Calculations on BaAlSn intermetallic in P-6m2 with PBEsol yield a mean atomic volume of 31.2 Å³/atom.
Calculations on the hafnium niobium oxide HfNbO4 in Pmmn with PET-OMAD-S (machine-learned potential) yield a mean atomic volume of 10.6 Å³/atom.
Calculations on Cu2ClBr in P3m1 (+0.8% (0001) biaxial strain) with GFN1-xTB (tight binding) yield a mean atomic volume of 22.8 Å³/atom.
With PBEsol, we obtain for the zirconium titanium nickel silicide ZrTi2NiSi4 in Pmm2 a mean atomic volume of 14.5 Å³/atom.
With r2SCAN, we obtain for the cadmium magnesium selenide Cd4MgSe5 in I-4m2 a mean atomic volume of 28.3 Å³/atom.
Calculations on carbon in Fd-3m with revPBE yield a mean atomic volume of 5.7 Å³/atom. Experiment gives it a volume of 5.67 Å³/atom (diffraction).
Calculations on CuRu2P2I2 in F-43m with PBE yield a mean atomic volume of 21.5 Å³/atom.
Calculations on FeCo4Ni in P3m1 (+0.5% biaxial strain in the (0001) plane) with EAM (force field) yield a mean atomic volume of 11.2 Å³/atom.
With optB88-vdW, we obtain for Pt4SiGe3 in Pm (+3% (001) biaxial strain) a mean atomic volume of 17.4 Å³/atom.
Calculations on Sn2GeSi in P3m1 with LAK yield a mean atomic volume of 29.4 Å³/atom.
Calculations on Ag2CuSn intermetallic in P3m1 (under an applied pressure of 8 GPa) with LDA yield a mean atomic volume of 15.9 Å³/atom.
Calculations on rock-salt TiN in Fm-3m (-0.75% biaxial strain in the (001) plane) with MEAM (force field) yield a mean atomic volume of 9.4 Å³/atom. Measurements on unstrained TiN (Fm-3m) find a volume of 9.51 Å³/atom (diffraction).
Calculations on the sodium strontium bismuth oxide NaSr3BiO6 in R-3c (uniaxial [1-100] strain of +2.4%) with PBE yield a mean atomic volume of 16.0 Å³/atom.
Calculations on Sr2GaTaO6 in Fm-3m (+2% biaxial strain in the (110) plane) with PBE yield a mean atomic volume of 13.0 Å³/atom. In experiments on unstrained Sr2GaTaO6 (I4/m), the volume is 12.27 Å³/atom (298 K, diffraction).
With SevenNet-l3i5 (machine-learned potential), we obtain for Sn2GaNbO6 in P4/mmm a mean atomic volume of 12.9 Å³/atom.
Calculations on titanium orthosilicate in C2 (+1.5% (001) biaxial strain) with PET-OMat-S (machine-learned potential) yield a mean atomic volume of 21.2 Å³/atom.